Calculated properties

CrNbVO6 in P4_2nm / HSE06 / calculated minimum direct energy gap: 2.38 eV
Sm3FeGaS7 in P63 / HSE06 (remark: 4f levels left out) / calculated minimum direct energy gap: 2.81 eV
ZrP2S7 in Fddd / HSE06 / calculated minimum direct energy gap: 2.54 eV / calculated fundamental gap including spin–orbit effects: 2.50 eV
lanthanum fluoride selenide in Pnma / HSE06 / calculated minimum direct energy gap: 4.09 eV / calculated fundamental gap including spin–orbit effects: 3.96 eV; vs measured: LaSeF (P4/nmm): band gap 2.2 eV
BiTiBO5 in C2/c / HSE06 / calculated minimum direct energy gap: 3.31 eV / calculated fundamental gap including spin–orbit effects: 3.12 eV / calculated minimum direct band gap with spin-orbit coupling: 3.12 eV
Cs2Pd(CO3)2 in C2/m / r2SCAN / calculated minimum direct energy gap: 1.15 eV
K2Na3AuO4 in C2/m / r2SCAN / calculated minimum direct energy gap: 2.51 eV / calculated fundamental gap including spin–orbit effects: 2.18 eV
Ba3InAs3 in Pnma / HSE06 / calculated minimum direct energy gap: 1.05 eV / calculated fundamental gap including spin–orbit effects: 0.99 eV
Mn2FeTaO6 in R3 / r2SCAN+U / calculated minimum direct energy gap: 1.92 eV / calculated fundamental gap including spin–orbit effects: 1.89 eV
Ba3SrN2F2 in Cm / HSE06 / calculated minimum direct energy gap: 2.17 eV / calculated fundamental gap including spin–orbit effects: 2.15 eV
TlY2F7 in Cmmm / HSE06 / calculated minimum direct energy gap: 6.93 eV / calculated fundamental gap including spin–orbit effects: 6.34 eV / calculated minimum direct band gap with spin-orbit coupling: 6.65 eV
FrCuO in Cmcm / HSE06 / calculated minimum direct energy gap: 1.94 eV / calculated fundamental gap including spin–orbit effects: 1.91 eV / calculated minimum direct band gap with spin-orbit coupling: 1.94 eV
C16H28N2O4 in P-1 / HSE06 / calculated minimum direct energy gap: 4.48 eV / calculated fundamental gap including spin–orbit effects: 4.48 eV
C10H10N6O in C2/c / r2SCAN+rVV10 / calculated minimum direct energy gap: 3.58 eV
RbPaTe2Cl in P2_1/m / HSE06 / calculated minimum direct energy gap: 2.33 eV
C13H12O2S2 in P-1 / r2SCAN+rVV10 / calculated minimum direct energy gap: 3.48 eV
ordered MgSe0.75S0.25 in Pm-3m / HSE06 / calculated minimum direct energy gap: 2.80 eV / calculated fundamental gap including spin–orbit effects: 2.68 eV / calculated minimum direct band gap with spin-orbit coupling: 2.68 eV
cesium magnesium hexacyanoferrate(II) in Fm-3m / HSE06 / calculated minimum direct energy gap: 6.03 eV / calculated fundamental gap including spin–orbit effects: 5.77 eV
CaAs2O6 in P6_3/mcm / HSE06 / calculated minimum direct energy gap: 5.95 eV / calculated fundamental gap including spin–orbit effects: 5.65 eV
K2UO2I4 in C2/m / HSE06 / calculated minimum direct energy gap: 2.59 eV / calculated fundamental gap including spin–orbit effects: 2.22 eV / calculated minimum direct band gap with spin-orbit coupling: 2.28 eV
C8H10Br2CdN6O2 in P-1 / HSE06 / calculated minimum direct energy gap: 4.60 eV / calculated fundamental gap including spin–orbit effects: 4.52 eV
C4H4BrCuO4PS in P2_1/c / HSE06 / calculated minimum direct energy gap: 3.30 eV
Na4Ti5O12 in C2/m / HSE06 / calculated minimum direct energy gap: 4.65 eV / calculated fundamental gap including spin–orbit effects: 4.57 eV
C5H5NS in P21/c / HSE06 / calculated minimum direct energy gap: 3.36 eV / calculated fundamental gap including spin–orbit effects: 3.26 eV
BaSb2Te4 in Cmcm / HSE06 / calculated minimum direct energy gap: 0.42 eV / calculated fundamental gap including spin–orbit effects: 0.06 eV / calculated minimum direct band gap with spin-orbit coupling: 0.06 eV
K2Ag2TeSe4 in C2/m / HSE06 / calculated minimum direct energy gap: 0.41 eV / calculated fundamental gap including spin–orbit effects: 0.16 eV / calculated minimum direct band gap with spin-orbit coupling: 0.35 eV
C11H15N3O3 in P-1 / HSE06 / calculated minimum direct energy gap: 3.80 eV / calculated fundamental gap including spin–orbit effects: 3.80 eV
Cs2K2B10O17 in C2/c / r2SCAN / calculated minimum direct energy gap: 5.29 eV
MgMnHfSe4 in Imma / HSE06 / calculated minimum direct energy gap: 1.02 eV / calculated fundamental gap including spin–orbit effects: 1.03 eV
C10H12CuN4O6 in P-1 / HSE06 / calculated minimum direct energy gap: 3.64 eV
Cs2HfBr4Cl2 in C2/m / HSE06 / calculated minimum direct energy gap: 4.53 eV / calculated fundamental gap including spin–orbit effects: 4.46 eV / calculated minimum direct band gap with spin-orbit coupling: 4.49 eV
CsTlPuO4 in Imma / HSE06 / calculated minimum direct energy gap: 2.46 eV